Task: estimate the PBE result for the (010) surface of Ga2AlN3 (Imm2) (14.2 Å film).
Answer: theoretical bandgap energy 2.11 eV
Experimentally, Ga2AlN3 (alloy, P63mc) has a band gap of 4.09 eV (film, photoluminescence peak).

Q: What does PBE give for an O dopant on a N site (O_N) in VWN2 (P-6m2) (25% O)?
A: The unit-cell parameter a is 2.806 angstrom, the cell length c is 6.140 angstrom, the average nearest-neighbor distance at the 6-coordinate dopant site is 2.340 angstrom and the volume change per atom is 9.402 %.

Q: What does PBEsol give for the (100) facet of HfNiGeSi (Pmn2_1) (3.9 Å film)?
A: The surface energy per unit area is 1.48 J m⁻².

Q: What does PBEsol give for a neutral vacancy on the Ge sublattice (V_Ge) in a sheet of SnGeC2 (32-atom cell)?
A: The work function Φ is 4.64 eV.

Q: What does PBE give for a neutral Mg vacancy (site 3 of 3) in Mg5Se2Te3 (C2/m) (40-atom cell)?
A: The theoretical HOMO-LUMO energy gap ΔEHL is 0.000 eV.

Q: What does PBEsol give for the (11-20) facet of YScAlN3 (P3m1) (9.5 Å film)?
A: The ionisation energy is 3.21 eV.

Q: What does PBE give for the (010) surface of Ca2AgSi (Amm2) (3.9 Å film)?
A: The electronic DOS in a window of about ±0.2 eV centered on the Fermi energy is 0.709 states/eV per atom.

Task: estimate the PBEsol result for GaAlInB5N8 (Pm).
Answer: mass density 4.774 g/cm^3, nearest-neighbor distance averaged over all atoms 1.626 angstrom, unit-cell parameter a 4.767 angstrom, cell parameter along the b axis 2.783 angstrom, cell length c 9.902 angstrom and angle β between the conventional lattice vectors a and c 90.00 degrees

Task: estimate the PET-OMat-S+D3(BJ) (machine-learned potential) result for the (110) facet of HZO (I4_1/a) (5.4 Å film).
Answer: surface energy per unit area 1.97 J m⁻²

Q: What does PBE0@PBE give for lithium bismuthate (R-3c)?
A: The theoretical bandgap energy is 2.38 eV.
Experiment gives LiBiO3 (Pccn) an optical gap of 1.8 eV (diffuse reflectance).

Q: What does PBE give for the (110) facet of MnFePtCo (P4mm) (4.1 Å film)?
A: The work function Φ is 4.71 eV.

Q: What does PBEsol give for the (110) facet of L10 AuAg (8.2 Å film) (remark: doubtful: it includes the strain energy of another functional's geometry)?
A: The surface energy per unit area is 1.39 J m⁻².

Q: What does PBEsol give for diniobium carbide (P-3m1) (remark: doubtful: it includes the strain energy of another functional's geometry)?
A: The ΔHf is -0.55 eV per atom.
Measurements on Nb2C (β) find a formation enthalpy of -195 kJ/mol (298.15 K).

Q: What does HSE06 give for the (11-20) facet of MgCdSSe (R3m) (4.2 Å film)?
A: The theoretical bandgap energy is 3.60 eV.

Task: estimate the PBEsol result for the (010) facet of bismite (bismuth(III) oxide) (12.1 Å film).
Answer: ionisation energy 5.08 eV

Q: What does LDA give for rhombohedral BiFeO3 (R3c) (remark: not the ground state; doubtful: it includes the strain energy of another functional's geometry)?
A: The ΔHf is -1.38 eV per atom.

Task: estimate the HSE06@PBE result for the (11-20) facet of Ga3P2As (P3m1) (3.9 Å film).
Answer: CBM depth below vacuum 3.44 eV

Task: estimate the PBE result for neutral interstitial Li (Li_i) in Al2Se2ClBr (Pmm2) (under -1.2% of biaxial strain in the (001) plane (on the ordered crystal's own axes), 24-atom cell, from the pure elements) (remark: doubtful: it includes the strain energy of another functional's geometry).
Answer: E_form -0.29 eV

Task: estimate the LDA result for Al2AsSb (R3m) (under +1.5% of biaxial strain in the (0001) plane ({111} on the underlying cubic axes)).
Answer: unit-cell parameter a 4.225 angstrom and cell length c 20.27 angstrom

Q: What does LDA give for the (11-20) facet of CuSi2P3 (P3m1) (7.5 Å film)?
A: The work function Φ is 4.87 eV.

Task: estimate the PBE+D3(BJ) result for a neutral Se antisite on the Ga site (Se_Ga) (site 4 of 4) in Ga4Te3Se (P3m1) (under +2.25% of biaxial strain in the (0001) plane, 32-atom cell, from the pure elements).
Answer: E_form 1.53 eV

Task: estimate the HSE06@PBE result for the (010) facet of SnSiO4 (Cmmm) (9.8 Å film).
Answer: CBM depth below vacuum 5.44 eV

Q: What does PBEsol give for Li at a substitutional site (Li_Mg) in magnesium (Fm-3m) (1 in 27)?
A: The electronic DOS in a window of about ±0.4 eV centered on the Fermi energy is 0.476 states/eV per atom.

Task: estimate the PBE result for the (11-20) facet of Ga3Al2PAs4 (R3m) (4.0 Å film).
Answer: theoretical minimum direct energy gap 1.882 eV